DFT results

When Tl2ReBr6 (C2/m) is calculated with r2SCAN+rVV10 (remark: not the ground state), the total magnetic moment per atom is 0.33 Bohr magnetons per atom.

We ran GGA-PBEsol on the triclinic CuWO4 (110) surface (3.4 Å film) (remark: not the ground state) and found that its total magnetic moment per atom is 0.17 Bohr magnetons per atom.

When TiCo3 (I4/mmm) is calculated with GGA-PBEsol, the total magnetic moment per atom is 0.73 Bohr magnetons per atom.

We ran GGA-PBEsol on the (100) surface of UOSe (P4/nmm) (3.8 Å film) and found that its total magnetic moment per atom is 0.67 Bohr magnetons per atom.

When the Cu3Au-type MnNi3 (311) surface (4.2 Å film) is calculated with vdW-DF, the total magnetic moment per atom is 1.35 Bohr magnetons per atom.

When the Fe4B3 (001) surface (C2/c) (7.4 Å film) is calculated with r2SCAN meta-GGA, the total magnetic moment per atom is 1.19 Bohr magnetons per atom.

We ran DFT-LDA on the (100) surface of HfFeGe (P4/nmm) (9.6 Å film) and found that its total magnetic moment per atom is 0.15 Bohr magnetons per atom.

Experimentally, PuSi (Pnma) has a saturation moment per atom of 0.165 μB (saturation magnetisation). When PuSi (Pnma) is calculated with GAM, the total magnetic moment per atom is 3.03 Bohr magnetons per atom.

When a film with its surfaces parallel to the (001) planes of ScTiIr (about 8 Å thick (on the ordered crystal's own axes), with La for the outermost Sc) is calculated with HSEsol, the total magnetic moment per atom is 0.26 Bohr magnetons per atom.

We ran HSE06 hybrid DFT on the K2MnHgCl6 (110) surface (P-1) (10.8 Å film) (remark: not the ground state) and found that its total magnetic moment per atom is 0.50 Bohr magnetons per atom.

When the VMn2Al5 (100) surface (I4/mmm) (5.7 Å film) is calculated with r2SCAN meta-GGA (remark: doubtful), the total magnetic moment per atom is 0.84 Bohr magnetons per atom.

When Ru6Co6Cu3Ni (Fmm2) is calculated with HSE06 hybrid DFT, the total magnetic moment per atom is 1.17 Bohr magnetons per atom.